{"compound": "Si4Ge2CSn", "space_group": "P3m1", "system": "P3m1 order with 8% unlike pairs", "method": "DFT-PBE", "DOS within ~0.4 eV of EF [states/eV per atom]": 0.174}
{"compound": "KRuO4", "space_group": "I41/a", "measured": "ordered moment = 0.57 μB (for Ru, estimated from a single weak magnetic reflection, at 3.5 K, by neutron diffraction, on a powder)", "method": "DFT (r2SCAN)", "largest atomic spin magnetic moment [Bohr magnetons]": 0.540}
{"compound": "orthorhombic ZrTaTi2Si4", "space_group": "Cmmm", "method": "PET-OMAD-S (machine-learned potential)", "compression modulus [GPa]": 138}
{"compound": "hexagonal CsC8 (cesium graphite)", "space_group": "P6/mmm", "method": "DFT (r2SCAN)", "DOS within ~0.2 eV of EF [states/eV per atom]": 0.212}
{"compound": "monoclinic ordered Ge1.5Si1.5N4", "space_group": "Cc", "system": "at 10 GPa", "method": "DFT-PBE", "cell volume per atom [Å^3/atom]": 11.1}
{"compound": "B2NP", "space_group": "R3m", "system": "+1% biaxial strain in the (0001) plane", "method": "DFT (LDA)", "remark": "without LO-TO splitting", "ω_max(Γ) [cm⁻¹]": 1028}
{"compound": "orthorhombic MnFe2Ni9", "space_group": "Cmmm", "system": "at 3 GPa", "method": "DFT (LDA)", "net magnetic moment μ [Bohr magnetons per atom]": 1.16}
{"compound": "Co2Au2In3Al3", "space_group": "Pm", "method": "DFT (LDA)", "remark": "doubtful", "DOS within ~0.2 eV of EF [states/eV per atom]": 0.350}
{"compound": "tetragonal WCoCuAl", "space_group": "P4mm", "method": "DFT-PBEsol", "cell volume per atom [Å^3/atom]": 12.6}
{"compound": "monoclinic Zr2CoNiSi4", "space_group": "Pm", "system": "+1.5% biaxial strain in the (001) plane, other dimensions held", "method": "DFT-PBEsol", "DOS within ~0.2 eV of EF [states/eV per atom]": 0.357, "total energy per atom referenced to zero strain [meV/atom]": 6.301, "mean biaxial stress (tension positive) [GPa]": 4.530}
{"compound": "trigonal YAl5N6", "space_group": "P-3m1", "method": "DFT (r2SCAN)", "electron effective mass [m_e]": 0.57}
{"compound": "orthorhombic In3PAsSb", "space_group": "Imm2", "method": "PET-MAD-S 1.6 (machine-learned potential)", "cell volume per atom [Å^3/atom]": 29.5}
{"compound": "orthorhombic InGaAlP3", "space_group": "Imm2", "method": "DFT-PBEsol", "remark": "without LO-TO splitting", "ω_max(Γ) [cm⁻¹]": 426}
{"compound": "HfZrSi2O8", "space_group": "I-4m2", "system": "-3% biaxial strain in the (110) plane", "method": "PET-OMat-S (machine-learned potential)", "total energy per atom referenced to zero strain [meV/atom]": 20.78, "mean biaxial stress (tension positive) [GPa]": -10.18}
{"compound": "hexagonal Ga5C3N", "space_group": "P63mc", "method": "HSE06@PBE", "calculated band-gap energy [eV]": 1.32}
{"compound": "tetragonal ordered Ga0.4Al0.6As", "space_group": "I-4m2", "method": "DFT-PBE", "min. optical phonon freq. at Γ (imag. as negative) [cm⁻¹]": 55.68}
{"compound": "hexagonal cadmium telluride", "measured": "CdTe (P63mc): band gap = 1.47 eV (film, UV-Vis absorption)", "method": "GW (G0W0@PBE)", "calculated Eg (direct) [eV]": 1.447}
{"compound": "tetragonal InGaAl2N4", "space_group": "P-42m", "system": "+1.6% uniaxial strain along [001], other dimensions held", "method": "DFT (LDA)", "hole conductivity effective mass (directional harmonic mean) [m_e]": 0.470}
{"compound": "trigonal GaAl2BBi4", "space_group": "P3m1", "method": "DFT-PBE", "formation enthalpy [eV per atom]": 0.34}
{"compound": "orthorhombic CsAgVF6", "space_group": "Imma", "method": "PBE+U", "lattice parameter along the a axis [angstrom]": 7.704, "b-axis length [angstrom]": 7.812, "unit-cell parameter c [angstrom]": 10.90}
{"compound": "rock salt germanium carbide", "method": "GFN1-xTB (tight binding)", "DOS within ~0.2 eV of EF [states/eV per atom]": 0.475, "mean Fermi speed [10⁵ m/s]": 5.470, "ΔE (vs. P63/mmc phase) [meV/atom]": 812.8}
{"compound": "rhombohedral ordered Ge0.9Si0.1", "space_group": "R3m", "system": "-1% biaxial strain in the (0001) plane", "method": "DFT-PBEsol", "calculated Eg (direct) [eV]": 0.252}
{"compound": "orthorhombic Pb3CdSeTe3", "space_group": "Amm2", "method": "PET-MAD-S 1.6 (machine-learned potential)", "compression modulus [GPa]": 25}
{"compound": "tetragonal Na2CaOF2", "space_group": "P4/mmm", "system": "+0.5% biaxial strain in the (001) plane", "method": "DFT-PBEsol", "calculated Eg (direct) [eV]": 2.164}